DFT results

Ag (Fm-3m), (111) surface, 12.0 Å film by DFT-PBEsol -> density of states N(E) averaged over approximately E$_{F}$ ± 0.2 eV 0.291 states/eV per atom
B2 nickel monoaluminide (#221), (110) face, 12.1 Å film by DFT-PBE -> density of states N(E) averaged over approximately E$_{F}$ ± 0.2 eV 0.497 states/eV per atom
Si$_{3}$C (#160), (11$\bar{2}$0) face, 13.2 Å film by DFT-PBE -> density of states N(E) averaged over approximately E$_{F}$ ± 0.2 eV 0.243 states/eV per atom
NiPd$_{3}$ (#15), (001) face, 6.6 Å film by vdW-DF-cx -> density of states N(E) averaged over approximately E$_{F}$ ± 0.2 eV 1.819 states/eV per atom, spin polarisation in the vicinity of the Fermi level -66.46 %, maximum spin magnetic moment on a single atom 0.990 Bohr magnetons
GaNiTi (#189), (10$\bar{1}$0) face, 17.4 Å film by PW91 -> density of states N(E) averaged over approximately E$_{F}$ ± 0.2 eV 0.758 states/eV per atom
hcp cobalt metal (#194) by DFT (LDA) -> density of states N(E) averaged over approximately E$_{F}$ ± 0.2 eV 0.889 states/eV per atom, average band velocity magnitude at E$_{F}$ 3.739 10⁵ m/s, spin polarisation in the vicinity of the Fermi level -50.72 %, maximum spin magnetic moment on a single atom 1.535 Bohr magnetons [lab value: ordered moment = 1.71 μB (powder, for Co)]
NiCoGeSi (#99) by optB88-vdW (remark: doubtful) -> density of states N(E) averaged over approximately E$_{F}$ ± 0.2 eV 0.459 states/eV per atom
Cu$_{4}$Ni, (001) film, about 11 Å thick ({311} on the underlying cubic axes), with Ag for the outermost Cu by WC -> density of states N(E) averaged over approximately E$_{F}$ ± 0.2 eV 0.490 states/eV per atom
ordered Hf$_{0.5}$Zr$_{0.5}$Si (#31), (100) face, 7.5 Å film by PW91 -> density of states N(E) averaged over approximately E$_{F}$ ± 0.2 eV 0.441 states/eV per atom
ordered HfGe$_{0.5}$Si$_{1.5}$ (#5) by DFT-r2SCAN -> density of states N(E) averaged over approximately E$_{F}$ ± 0.2 eV 0.283 states/eV per atom
Ag$_{2}$SrSi$_{2}$ (#139), (100) face, 8.8 Å film by vdW-DF-C09 (remark: doubtful) -> density of states N(E) averaged over approximately E$_{F}$ ± 0.2 eV 0.403 states/eV per atom
Al$_{2}$NiCo (#4), (001) face, 4.6 Å film by DFT-r2SCAN -> density of states N(E) averaged over approximately E$_{F}$ ± 0.2 eV 0.824 states/eV per atom
tetragonal strontium disilicide, (110) face, 7.8 Å film by r2SCAN+D4 -> density of states N(E) averaged over approximately E$_{F}$ ± 0.2 eV 0.463 states/eV per atom
MgLaSi (#109) by DFT (LDA) -> density of states N(E) averaged over approximately E$_{F}$ ± 0.2 eV 0.832 states/eV per atom
Pb$_{2}$CGe (#160) by PBE+D3 -> density of states N(E) averaged over approximately E$_{F}$ ± 0.2 eV 0.260 states/eV per atom, average band velocity magnitude at E$_{F}$ 5.597 10⁵ m/s
ZnLi, (111) film, about 11 Å thick, with Cu for the outermost Li by DFT (LDA) -> density of states N(E) averaged over approximately E$_{F}$ ± 0.2 eV 0.377 states/eV per atom
CuSn, (10-10) film, about 11 Å thick by DFT-PBEsol (remark: doubtful) -> density of states N(E) averaged over approximately E$_{F}$ ± 0.2 eV 0.463 states/eV per atom
Nb5VN3 (Cm), (010) surface, 4.6 Å film by DFT-PBE -> density of states N(E) averaged over approximately E$_{F}$ ± 0.2 eV 0.792 states/eV per atom
ScVSn2 (Pmn21), (100) surface, 4.2 Å film by DFT (LDA) -> density of states N(E) averaged over approximately E$_{F}$ ± 0.2 eV 1.015 states/eV per atom, spin polarisation in the vicinity of the Fermi level 27.62 %, maximum spin magnetic moment on a single atom 2.570 Bohr magnetons
YLa (#187), (11$\bar{2}$0) face, 5.3 Å film by DFT (LDA) -> density of states N(E) averaged over approximately E$_{F}$ ± 0.2 eV 1.949 states/eV per atom
HgTe (I-4m2), (100) surface, 11.8 Å film by DFT-PBEsol -> density of states N(E) averaged over approximately E$_{F}$ ± 0.2 eV 0.321 states/eV per atom
Au$_{2}$La (#191) by PBEsol+D3 -> density of states N(E) averaged over approximately E$_{F}$ ± 0.2 eV 0.787 states/eV per atom, average band velocity magnitude at E$_{F}$ 4.665 10⁵ m/s
SnNi$_{2}$Sc$_{2}$ (#127), (100) face, 7.0 Å film by DFT (LDA) -> density of states N(E) averaged over approximately E$_{F}$ ± 0.2 eV 0.724 states/eV per atom
PbTiTe3 (R3m), sheet, 2 layers by rev-vdW-DF2 -> density of states N(E) averaged over approximately E$_{F}$ ± 0.2 eV 0.565 states/eV per atom